Computed values

With DFT-r2SCAN, we obtain for tetragonal Ga2ZnGeN4 (space group P-42m, No. 111) (temperature: 300, carriers: holes, doping: 19) a mobility of holes at 300 K by AMSET along the second-best axis of 105 cm²/(V s), a share of polar phonons in the pure crystal's scattering of holes at 300 K of 89 %, a mobility with 10¹⁹ holes per cm³ at 300 K by AMSET of 55 cm²/(V s), a conductivity with 10¹⁹ holes per cm³ at 300 K by AMSET of 87 S/cm, a peak figure of merit with holes at 300 K for an assumed lattice of 0.22 and a holes' deformation potential of 1.4 eV. With DFT-HSE06, we obtain for Zr2TiBr6 (space group Cm) a theoretical band gap of 1.06 eV. Calculations on Ba2PbCl6 (space group Fmm2) with DFT-r2SCAN yield a volume of 31.5 Å³/atom. With DFT-HSE06, we obtain for tetragonal Ag2Na2K2Se3 (space group I4mm, No. 107) a theoretical band gap of 1.63 eV. Calculations on tetragonal Co2LaGe2 (space group I4/mmm, No. 139) with DFT-r2SCAN yield a density of 7.70 g/cm³, an energy above competing phases of -13 meV/atom, a cohesive energy of 4.77 eV/atom and a states at Fermi level of 0.64 per eV per atom. With isotropic Eliashberg theory in r²SCAN, we obtain for cubic BeIr2Si (space group Fm-3m, No. 225) a superconducting temperature by isotropic Eliashberg theory in r2SCAN of 0.0 K. Calculations on hexagonal HgBaGe (space group P6_3/mmc, No. 194) with DFT-r2SCAN yield a net magnetic moment of 0.00 μB/atom. With r²SCAN+rVV10, we obtain for trigonal GaAsCl (space group P-3m1, No. 164) a density of 3.84 g/cm³, an energy above competing phases of 55 meV/atom and a cohesive energy of 3.22 eV/atom. With r²SCAN+rVV10, we obtain for tetragonal CuCaSb2 (space group P4/nmm, No. 129) a density of 6.12 g/cm³, an energy above competing phases of 33 meV/atom, a cohesive energy of 3.54 eV/atom and a states at Fermi level of 0.39 per eV per atom. With DFT-r2SCAN, we obtain for monoclinic zirconium germanate (space group P2/c, No. 13) an energy given off in reacting with ice of 0.00 eV per molecule. In experiments on NbN (Fm-3m), the plasma energy is 10.6 eV (film, ellipsometry). With DFT-r2SCAN, we obtain for δ′-NbN (space group P63/mmc) a plasma energy in r2SCAN of 3.10 eV, a resistivity at 300 K of a square wire 8 nm wide in r2SCAN of 30.9 μΩ cm, a phonon-limited resistivity at 77 K by Ziman's formula in r2SCAN of 1.25 μΩ cm, a rise of the phonon-limited resistivity with temperature at 300 K in r2SCAN of 0.46 % per K, a Drude lifetime of the electrons at 300 K in r2SCAN of 28.6 fs and a ratio of the highest to the lowest resistivity by direction in r2SCAN of 1.28. In the lab, CdSiP2 (I-42d) shows a refractive index of 3.414 (at 632.8 nm, in the basal plane, 300 K) and a size of the birefringence of 0.05 (at 1060 nm, optically negative). Calculations on orthorhombic cadmium silicon phosphide (space group Pna2_1, No. 33) with r²SCAN, of the electrons alone, at long wavelengths yield a refractive index of 3.082 and a birefringence of 0.045.